Calculated properties

## diamond-cubic Ge (Fd-3m)
GFN1-xTB (tight binding) results
aggregate compressional wave velocity VP: 4.768 km/s
transverse elastic wave velocity in the polycrystal: 2.550 km/s
Debye temperature from elastic constants: 292.4 K
observed: longitudinal speed of sound 5.18 km/s (293 K), transverse speed of sound 3.1 km/s (293 K), Debye temperature 360 K (diamond, mean value)

## In₂GaAl₂N₅ (Cm)
PET-OMat-S+D3(BJ) (machine-learned potential) results
aggregate compressional wave velocity VP: 7.033 km/s
transverse elastic wave velocity in the polycrystal: 3.960 km/s
Debye temperature from elastic constants: 564.8 K

## InGa₂P₂As (Imm2)
GGA-PBE results
aggregate compressional wave velocity VP: 5.059 km/s
transverse elastic wave velocity in the polycrystal: 2.939 km/s
Debye temperature from elastic constants: 339.0 K

## InGaAl₃Sb₅ (Cm)
PET-MAD-S 1.6 (machine-learned potential) results
aggregate compressional wave velocity VP: 4.155 km/s
transverse elastic wave velocity in the polycrystal: 2.307 km/s
Debye temperature from elastic constants: 245.1 K

## fcc iridium (Fm3̄m)
PET-OMAD-S (machine-learned potential) results
aggregate compressional wave velocity VP: 5.675 km/s
transverse elastic wave velocity in the polycrystal: 3.382 km/s
Debye temperature from elastic constants: 462.1 K
observed: longitudinal speed of sound 5.416 km/s (cubic, 0 K), transverse speed of sound 3.14 km/s (cubic, 0 K), Debye temperature 420 K (calorimetric, fit of specific heat)

## Zn₂ScGa₃O₈ (R3̄m)
GGA-PBE results
aggregate compressional wave velocity VP: 6.854 km/s
transverse elastic wave velocity in the polycrystal: 3.641 km/s
Debye temperature from elastic constants: 542.5 K

## In₂GaAl₃P₆ (Cm)
GFN1-xTB (tight binding) results
aggregate compressional wave velocity VP: 5.776 km/s
transverse elastic wave velocity in the polycrystal: 3.106 km/s
Debye temperature from elastic constants: 362.9 K

## BeCoNiGe (F-43m)
MACE-MPA-0 (machine-learned potential) results
aggregate compressional wave velocity VP: 6.017 km/s
transverse elastic wave velocity in the polycrystal: 2.880 km/s
Debye temperature from elastic constants: 440.8 K